Calculated properties

| compound | symmetry | case | method | remark | top zone-centre optical mode [cm^-1] | expt. |
|---|---|---|---|---|---|---|
| orthorhombic SnGaAgSc | Pmmm | - | HSE06 | without LO-TO splitting | 236 | - |
| tetragonal BaSiN2 | I-42d | - | PET-MAD-S 1.6 (machine-learned potential) | without LO-TO splitting | 994 | - |
| rhombohedral Ta4Ti | R-3m | -3.6% (0001) biaxial strain | PBEsol | without LO-TO splitting | 201 | - |
| trigonal Sn2ZrO6 | P-31m | - | r²SCAN | without LO-TO splitting | 715 | - |
| trigonal In3TePS | P3m1 | - | SevenNet-l3i5 (machine-learned potential) | without LO-TO splitting | 155 | - |
| tetragonal Cu2NiPt | I4/mmm | - | PBEsol | without LO-TO splitting | 254 | - |
| In2S3 | R-3c | +1% biaxial strain in the (10-10) plane | r²SCAN | without LO-TO splitting | 335 | unstrained In2S3 (tetragonal defect spinel, I41/amd): highest zone-centre phonon = 367 cm⁻¹ (Raman scattering) |
| cubic IrZrSb | F-43m | - | PBEsol | without LO-TO splitting | 203 | - |
| trigonal CaNa2O2 | P-3m1 | - | PET-OMat-S+D3(BJ) (machine-learned potential) | without LO-TO splitting | 418 | - |
| cubic AlNiCrTi | F-43m | -1.2% strain applied along the [001] axis | r²SCAN | without LO-TO splitting | 325 | - |
| rhombohedral ordered In0.4Al0.6P0.8As0.2 | R3m | with the lattice vectors of In2Ga3P4As | PET-OMat-S (machine-learned potential) | without LO-TO splitting | 428 | - |
| tetragonal CuSrSeF | P4/nmm | -2% strain applied along the [110] axis | HISS | without LO-TO splitting | 318 | - |